Formula, Space group, Case, Functional, Remark, B_0 [GPa], experiment
orthorhombic Cu2Ag3Sn, Cmmm, -, PET-OMAD-S (machine-learned potential), doubtful: it relaxed to a cell whose proportions differ from the given one's by over 8%, 110, -
tetragonal Ti2MnCdC, P4/mmm, -, SevenNet-l3i5 (machine-learned potential), -, 144, -
orthorhombic Pt5Cu3, Cmmm, -, DFT-r2SCAN, -, 229, -
trigonal TaNb6MoC4, P3m1, -, PET-OMAD-S (machine-learned potential), -, 202, -
monoclinic Au3Cu4In2, C2/m, -, SevenNet-l3i5 (machine-learned potential), -, 110, -
rhombohedral Zn2SbTi3O8, R-3m, -, DFT-r2SCAN, -, 157, -
orthorhombic SrCaRh2In8, Pmm2, -, PET-OMat-S (machine-learned potential), -, 58, -
rhombohedral V2Mn3CoSn2, R3m, -, DFT-r2SCAN, -, 217, -
cubic TaNbNiAl, F-43m, -, PET-OMat-S (machine-learned potential), -, 146, -
rhombohedral Mn2Fe3AlS8, R-3m, -, PET-OMat-S (machine-learned potential), -, 78, -
Sn3STe2, Cm, -, DFT-r2SCAN, -, 29, -
monoclinic Rb4ZnCdSiSn, Cm, -, MACE-MPA-0 (machine-learned potential), -, 12, -
monoclinic Al5Te6, C2/m, -, DFT-r2SCAN, -, 51, -
Mg3Al2S6, R3, on the lattice of Mg3Al2Se6, DFT-PBEsol, -, 26, -
monoclinic RbSbF4, C2, -, DFT-r2SCAN, -, 20, -
hexagonal Ta2Nb2TiN5, P-6m2, -, PET-OMat-S (machine-learned potential), -, 310, -
tetragonal CaCu6Ga2, P4/mmm, -, PET-OMAD-S (machine-learned potential), -, 91, -
cubic perovskite BaNbO3, Pm-3m, 2 GPa, PET-OMAD-S (machine-learned potential), -, 186, -
Na2CdSTe, P3m1, -, PET-OMat-S (machine-learned potential), -, 25, -
orthorhombic TiRhCoCu, Pmmm, -, MACE-MPA-0 (machine-learned potential), -, 199, -
trigonal Ag2InGaO4, P-31m, -, MACE-MPA-0 (machine-learned potential), -, 113, -
CaTaNbIr3, I4/mmm, -, PET-OMat-S (machine-learned potential), -, 140, -
cubic Ag7In, Fm-3m, -, vdW-DF-C09, -, 109, -
orthorhombic Al4NP2As, Pmm2, -, DFT-PBEsol, -, 97, -
tetragonal Al5MoRh4, P4/mmm, same cell size and shape as Ti5MoRh4, DFT-r2SCAN, -, 129, -
orthorhombic TiBi2Sb, Cmc21, -, DFT-r2SCAN, -, 66, -
tetragonal V2Ir, I4/mmm, -, DFT (LDA), -, 283, -
Ta2Re, I4/mmm, -, HSE12, -, 273, -
LiCuAlGaSe4, Aem2, -, PET-OMAD-S (machine-learned potential), -, 53, -
rock-salt LaS, Fm-3m, -, DFT-PBEsol, -, 90, "bulk modulus = 89 GPa (powder, synchrotron X-ray diffraction in a diamond anvil cell)"
tetragonal Pt5Ni3, I-4m2, -, MACE-MPA-0 (machine-learned potential), -, 232, -
Ag4AlGa3Te8, C2, -, SevenNet-l3i5 (machine-learned potential), -, 39, -